Computed values

## MoFe2B4 [Immm, #71]
r2SCAN meta-GGA results
largest atomic magnetic moment: 1.92 μB
magnetic polarization J: 0.00 T
absolute spin polarisation at the Fermi level: 0.00 %
magnetic energy difference ΔE = E_other − E_FM (lowest-energy other order): -85 meV per magnetic atom

## CdZn3Se4 [I-42m, #121]
HSE06 hybrid DFT results
calculated minimum direct band gap: 2.10 eV
observed: CdZn3Se4 (alloy, F-43m): band gap 2.46 eV (film, 15 K, photoluminescence)

## ZnAlSbTe [R3m, #160], gap: HSE06, wavelength: 589, thickness: 500
an independent-particle absorption spectrum with spin-orbit coupling (r²SCAN, with HSE06's shift) results
calculated SOC-included offset of the absorption edge above E_g: 0.44 eV
n(589 nm) with SOC: 3.31
Δn (589 nm, with SOC): 0.057

## Cu2HgGeSeS3(11-1) [Cm, #8]
r2SCAN meta-GGA results
γ_surf: 0.43 J/m^2

## Ba2BiO4 [I4/mmm]
r2SCAN meta-GGA results
magnetic moment: 0.00 μ_B/atom

## InAsO3 [Pnma, #62], temperature: 300
r2SCAN meta-GGA results
lattice thermal conductivity κ_L in the c direction at 300 K from the phonon BTE with the r2SCAN functional: 8.58 W/(m·K)

## LaZn5 [P6/mmm, #191]
r2SCAN meta-GGA results
elastic shear modulus: 40 GPa
tensile modulus: 102 GPa

## Mg4CdSe5 [P3m1, #156]
r2SCAN meta-GGA results
theoretical density: 3.76 g cm⁻³
energy above the lowest-energy combination of other phases: 2 meV/atom
cohesive energy of the solid: 3.39 eV atom⁻¹

## SrCaF4 [Cmc21, #36]
r²SCAN+rVV10 results
enthalpy of formation: -4.17 eV atom⁻¹

## stannite Cu2HgGeTe4, temperature: 300, mass of: Hg, mass: 65.4
Boltzmann equation in r²SCAN+rVV10, with Hg's mass set to 65.4 results
remark: without scattering by electrons
average lattice thermal conductivity at 300 K (BTE, r2SCAN) with the atomic mass of one element changed: 4.40 W/(m·K)
maximum directional κ_L at 300 K from the r2SCAN phonon Boltzmann transport equation with one element's mass modified: 4.79 W/(m·K)
lattice thermal conductivity along the least conductive direction at 300 K (BTE, r2SCAN, one element's atomic mass modified): 3.64 W/(m·K)
ratio of κ_ph along the most conductive direction to that along the least conductive at 300 K with one element assigned a different mass (Boltzmann transport, r²SCAN meta-GGA): 1.32
κ_lat (avg., isotopically pure, 300 K, r2SCAN-BTE, mass of one element modified): 4.45 W/(m·K)
κ_L along a at 300 K (BTE, r2SCAN, one element's mass modified): 4.79 W/(m·K)

## HfTiSb [Pnma, #62]
r2SCAN meta-GGA results
average volume per atom: 20.2 Å³/atom

## BaZn2O3 [Pna21, #33]
r2SCAN meta-GGA results
theoretical density: 5.92 g cm⁻³
energy above the lowest-energy combination of other phases: 7 meV/atom
cohesive energy of the solid: 4.30 eV atom⁻¹

## Sr4Nb5O15 [C2/m, #12]
r²SCAN+rVV10, for the best-conducting or the mean polarisation results
lowest plasmon energy for the electric field along the most conductive direction or averaged over directions: 1.95 eV

## AgIn3P2Te2 [P-4m2]
r2SCAN meta-GGA results
theoretical density: 5.39 g cm⁻³
energy above the lowest-energy combination of other phases: 26 meV/atom
cohesive energy of the solid: 3.02 eV atom⁻¹

## SrNiAl4 [Pmma]
phonons alone in r²SCAN, at 300 K results
electronic mean free path ℓ at T = 300 K from r²SCAN, with any spin–orbit coupling correction included: 13.7 nm
phonon-limited electrical resistivity at 300 K (r2SCAN, including any spin-orbit correction): 25.40 μΩ·cm

## Ni2InO4(100) [Fd-3m, #227]
r2SCAN meta-GGA results
γ_surf: 1.26 J/m^2

## K2MnCr2S6 [Cm]
r2SCAN meta-GGA results
remark: the magnetic order is undecided
largest atomic magnetic moment: 3.16 μB
magnetic polarization J: 0.44 T
magnetic energy difference ΔE = E_other − E_FM (lowest-energy other order): 0.0 meV per magnetic atom

## Nb3Ge2 [P4/mbm, #127]
phonons alone in r²SCAN, at 300 K results
electronic mean free path ℓ at T = 300 K from r²SCAN, with any spin–orbit coupling correction included: 2.7 nm
phonon-limited electrical resistivity at 300 K (r2SCAN, including any spin-orbit correction): 63.89 μΩ·cm

## Rb2Sb4O11 [C2/m], (20-1) surface
r2SCAN meta-GGA results
VBM depth below vacuum: 6.22 eV

## Sc4Bi3Se [P4/mmm, #123]
r²SCAN+rVV10 results
enthalpy of formation: -1.06 eV atom⁻¹

## Mg2ZnS3 [Cc, #9]
r²SCAN+rVV10 results
a-axis lattice thermal conductivity at 300 K (r2SCAN, phonon BTE): 13.42 W/(m·K)
lattice contribution to the thermal conductivity along b at 300 K (Boltzmann transport, r2SCAN meta-GGA): 11.56 W/(m·K)
lattice thermal conductivity κ_L in the c direction at 300 K from the phonon BTE with the r2SCAN functional: 13.57 W/(m·K)
cutoff MFP giving half of the total lattice thermal conductivity at 300 K by the BTE with the r2SCAN meta-GGA: 111.8 nm
average lattice thermal conductivity κ_L at 300 K without isotope scattering (Boltzmann transport equation, r2SCAN): 13.21 W/(m·K)
four-phonon contribution to the total scattering rate of heat-carrying phonons at 300 K (BTE, r2SCAN): 8.0 %

## Mg2Pd3Au [Pmmm, #47], NSP calculation
r2SCAN meta-GGA results
calculated bandgap: 0.00 eV

## V7(PO4)6 [P-1, #2]
r2SCAN meta-GGA results
calculated bandgap: 0.00 eV

## SnIrSe [P21/c, #14]
r2SCAN meta-GGA results
elastic shear modulus: 80 GPa
tensile modulus: 199 GPa